| formula | symmetry | system | method | mean atomic volume [Å³ per atom] | experimental value |
|---|---|---|---|---|---|
| Ba$_{2}$ZnGe$_{3}$ | P6/mmm | - | r2SCAN | 27.4 | - |
| full-Heusler Fe$_{2}$TiGe | - | - | r2SCAN | 11.8 | - |
| Y(CN$_{2}$)I | P2$_{1}$/m | - | r2SCAN+rVV10 | 19.1 | - |
| IrZn | P63/mmc | - | r2SCAN | 13.9 | - |
| CoRhPt$_{2}$Sn$_{4}$ | P2/m | - | r2SCAN | 19.1 | - |
| KMgAlSb$_{2}$ | I$\bar{4}$m2 | - | HSEsol | 29.8 | - |
| NiIr$_{2}$ | P4/mmm | - | r2SCAN | 13.1 | - |
| LiAl$_{2}$B$_{6}$ | R$\bar{3}$m | - | PBE | 8.4 | - |
| NaYNiRuO$_{6}$ | P2$_{1}$ | - | r2SCAN+U | 11.0 | - |
| CeFe2B2C | #139 | nonmagnetic calculation | r2SCAN | 11.0 | - |
| KMg$_{2}$InCl$_{6}$ | Pmn2$_{1}$ | - | r2SCAN | 24.3 | - |
| LaCoGe | P4/nmm | no spin | PBE | 20.8 | LaCoGe (P4/nmm): volume = 20.60 Å³/atom (diffraction) |
| In5P3S3 | Pmm2 | - | r2SCAN+rVV10 | 26.2 | - |
| NaLiThTeO6 | P42/m | - | r2SCAN | 12.9 | - |
| ReSCl | C2/m | - | PBE | 31.0 | - |
| CuZn$_{2}$Al | R$\bar{3}$m | - | r2SCAN | 13.9 | - |
| HfMnPt$_{2}$ | I4/mmm | - | r2SCAN | 16.3 | - |
| MnTa$_{3}$O$_{6}$ | Immm | - | r2SCAN+U | 11.7 | - |
| CsKHgSe$_{2}$ | Pmc2$_{1}$ | - | r2SCAN+rVV10 | 35.3 | - |
| RbCoCl$_{3}$ (rubidium cobalt trichloride) | P6$_{3}$/mmc | - | r2SCAN+U+rVV10 | 24.8 | - |
| KCuSe | P21/c | - | r2SCAN+rVV10 | 24.3 | KCuSe (P63/mmc): volume = 24.06 Å³/atom (diffraction) |
| KNbWO6 | Cm | - | r2SCAN | 14.1 | - |
| LiLa2Co6 | I41/amd | - | PBE | 15.4 | - |
| RhGe (rhodium monogermanide) | P6$_{3}$/mmc | - | r2SCAN | 15.8 | RhGe (Pnma): volume = 15.01 Å³/atom (diffraction) |